1. S4 Sn1 Ti1 (P3m1, #156), -2% biaxial strain parallel to (0001): r2SCAN+rVV10 E(ε) − E(0) 9.725 meV atom⁻¹, average in-plane stress (σ_xx + σ_yy)/2 (tensile > 0) -3.757 GPa
2. TiRh2Al (I4/mmm): GGA-PBEsol frequency of the lowest Γ-point optical mode (negative values denote imaginary frequencies) 146.8 cm^-1, phonon resistivity ρ_ph perpendicular to c at T = 300 K 86.65 uOhm cm, e-ph resistivity at 300 K (I ∥ c) 11.99 uOhm cm, electron-phonon interaction constant lambda 0.409, electronic mean free path at T = 300 K 9.355 nm
3. ordered Al₀.₂₅Ga₀.₇₅P (P3m1, #156): PET-OMat-S (machine-learned potential) atomic volume 20.9 Å³ per atom
4. Ag1 Cu2 Ru1 (Pmm2, #25): r²SCAN calculated E_gap 0.00 eV
5. ringwoodite (Mg₂SiO₄), +3% axial strain in the [111] direction: r²SCAN E(ε) − E(0) 8.456 meV atom⁻¹, uniaxial normal stress (compression negative) 10.05 GPa
6. Mo1 Ru1 Zr1 (I4mm, #107): PET-OMat-S (machine-learned potential) E_form -0.08 eV/atom
7. ScNb2Si2 (P4/mbm): optB88-vdW density of electronic states g(E) within roughly 0.2 eV on either side of the Fermi level 0.508 states/eV per atom
8. Cl6 Cu1 Sn1 (R3̄, #148): SevenNet-l3i5 (machine-learned potential) frequency of the lowest Γ-point optical mode (negative values denote imaginary frequencies) 79.78 cm^-1
9. Ge1 Sc2 Si1 Te6 (R3, #146): rVV10 atomic volume 31.4 Å³ per atom
10. 1T-HfS₂, +1.5% axial strain in the [112̄0] direction: r2SCAN+D3(BJ) E(ε) − E(0) 2.134 meV atom⁻¹, uniaxial normal stress (compression negative) 2.123 GPa
11. Cl4 O1 Os1 Tl1 (C2/m, #12), (100) plane strained biaxially by +3%, remaining dimensions unchanged: SCAN+rVV10 density of electronic states g(E) within roughly 0.2 eV on either side of the Fermi level 0.536 states/eV per atom
12. Ga2O3 (Pbcn): HSE atomic volume 9.4 Å³ per atom [lab value: Ga2O3 (C2/m): volume = 10.44 Å³/atom (273 K, diffraction)]
13. ScGaAl2N4 (P-42m): PET-MAD-S 1.6+D3(BJ) (machine-learned potential) incompressibility 184 GPa
14. Hf5Cd (P4/mmm), -1% uniaxial strain along [100]: SevenNet-l3i5 (machine-learned potential) E(ε) − E(0) 0.432 meV atom⁻¹, uniaxial normal stress (compression negative) -0.627 GPa
15. Al2 Ga1 N3 (P3m1, #156), -1% biaxial strain parallel to (0001): PET-OMat-S (machine-learned potential) mean κ_lat (T = 300 K) 136.8 W m-1 K-1, κ_L (⊥ c, 300 K) 161.8 W m-1 K-1, lattice contribution to the c-axis thermal conductivity at 300 K 86.65 W m-1 K-1, direction-averaged lattice contribution to the thermal conductivity at 300 K with every element isotopically pure 144.5 W m-1 K-1
16. ordered Mg₀.₇₅Zn₀.₂₅O (Pmmm, #47), -3% strain along [010], no Poisson relaxation: PET-OMAD-S+D3(BJ) (machine-learned potential) E(ε) − E(0) 9.027 meV atom⁻¹, uniaxial normal stress (compression negative) -10.96 GPa
17. alpha-VIr (Cmmm, #65), -2.4% axial strain in the [010] direction: SG4 frequency of the lowest Γ-point optical mode (negative values denote imaginary frequencies) 124.8 cm^-1
18. ordered In₀.₆Al₀.₄As (R3m, #160): GGA-PBEsol (remark: without LO-TO splitting) ω_max(Γ) 358 cm^-1
19. Pt1 Ru1 W2 (I4/mmm, #139): SevenNet-l3i5 (machine-learned potential) E_form -0.12 eV/atom
20. Ca2 Hf1 N4 Nb1 (P2/m, #10): MACE-MPA-0 (machine-learned potential) incompressibility 168 GPa
21. Au2 Ir1 (I4/mmm, #139): r2SCAN+SOC magnetic moment 0.20 μB per atom
22. Ca2 F6 Mg1 (P3̄1m, #162): PET-OMat-S (machine-learned potential) atomic volume 14.0 Å³ per atom
23. Pd2CuSn4 (R-3m), at 4 GPa: GGA-PBEsol frequency of the lowest Γ-point optical mode (negative values denote imaginary frequencies) 58.19 cm^-1
24. Al7 As5 Sb2 (I4̄m2, #119): GGA-PBEsol (remark: without LO-TO splitting) ω_max(Γ) 369 cm^-1